Sc6Zr3S2O (C2/m)
functional: r²SCAN
mean atomic volume: 20.4 Å³ per atom

Hg6Zn3Cd3Se4Te8 (C2)
functional: GGA-PBEsol
mean atomic volume: 30.7 Å³ per atom

ordered FeSi0.75Ge0.25 (Im-3m)
functional: SCAN
mean atomic volume: 10.4 Å³ per atom

Bi4Sb2S2Te7 (P1)
functional: PET-OMat-S+D3(BJ) (machine-learned potential)
mean atomic volume: 31.3 Å³ per atom

MgYAuCu (F-43m)
functional: GGA-PBEsol
mean atomic volume: 18.9 Å³ per atom

Sc2MoSi2 (P4/mbm)
functional: SevenNet-0 (machine-learned potential)
mean atomic volume: 17.2 Å³ per atom

Cu2SiSe3 (Cc)
functional: GGA-PBEsol
mean atomic volume: 20.3 Å³ per atom

CrB-type MnB
functional: PET-OMat-S (machine-learned potential)
mean atomic volume: 8.3 Å³ per atom
expt.: MnB (Pnma): volume 8.59 Å³/atom (300 K, diffraction)

Fe7Co (I4/mmm)
functional: GGA-PBEsol
mean atomic volume: 10.9 Å³ per atom

Ca2BN2F (Pnma)
functional: r²SCAN
mean atomic volume: 13.8 Å³ per atom
expt.: volume 13.91 Å³/atom (diffraction)

hexagonal ZrO
functional: GGA-PBEsol
mean atomic volume: 12.6 Å³ per atom
expt.: ZrO (Fm-3m): volume 12.33 Å³/atom (diffraction)

RuCo6 (R-3)
functional: GGA-PBEsol
mean atomic volume: 10.8 Å³ per atom

Ba2SeTe (P4/mmm)
functional: HSE
mean atomic volume: 40.3 Å³ per atom

Rh5PtNi2 (Cm)
functional: r²SCAN
mean atomic volume: 13.4 Å³ per atom

Ca2LaPt2 (I4/mmm)
functional: SevenNet-l3i5 (machine-learned potential)
mean atomic volume: 26.0 Å³ per atom

La4CoPd (P2/m)
functional: SOGGA
mean atomic volume: 28.2 Å³ per atom

Ca3PClBr2 (P4/mmm)
functional: WC
mean atomic volume: 27.2 Å³ per atom

In3Ga3STe5 (Cm)
functional: r2SCAN+D3(BJ)
mean atomic volume: 31.4 Å³ per atom

Hf4ZrTi3O4 (Cm)
functional: r²SCAN
mean atomic volume: 14.2 Å³ per atom

ordered W0.75Mo0.25N (Pmn2_1)
functional: PET-OMat-S (machine-learned potential)
mean atomic volume: 10.3 Å³ per atom

CuSn4 (P4/nbm)
functional: GGA-PBEsol
mean atomic volume: 23.3 Å³ per atom

Nb2CN (Imm2)
functional: GGA-PBEsol
mean atomic volume: 10.9 Å³ per atom

CoNi2Se4 (C2/m)
functional: MACE-MPA-0 (machine-learned potential)
mean atomic volume: 16.6 Å³ per atom

ordered LaSi0.5Ge0.5 (P2_1/m)
functional: HSE03
mean atomic volume: 26.3 Å³ per atom

Rb2MgZnAu2Te4 (C222)
functional: GGA-PBEsol
mean atomic volume: 32.5 Å³ per atom

AuCu4Mg3Zn (Fmm2)
functional: HSE
mean atomic volume: 15.2 Å³ per atom

Ca2Ir2RuAu (C2/m)
functional: vdW-DF3-opt2
mean atomic volume: 18.3 Å³ per atom

Rb2Li2SiO4 (P-1)
functional: r²SCAN
mean atomic volume: 14.2 Å³ per atom

Fe4NiGa2 (C2/m)
functional: PET-OMat-S (machine-learned potential)
mean atomic volume: 12.0 Å³ per atom

CaIrO3 (Cmcm)
functional: GGA-PBEsol
mean atomic volume: 11.2 Å³ per atom
expt.: volume 11.30 Å³/atom (100 K, diffraction)

Nb2W2O11 (R-3m)
functional: r2SCAN+rVV10
mean atomic volume: 15.3 Å³ per atom

Ti2CuAl3 (P6_3/mmc)
functional: r²SCAN
mean atomic volume: 15.1 Å³ per atom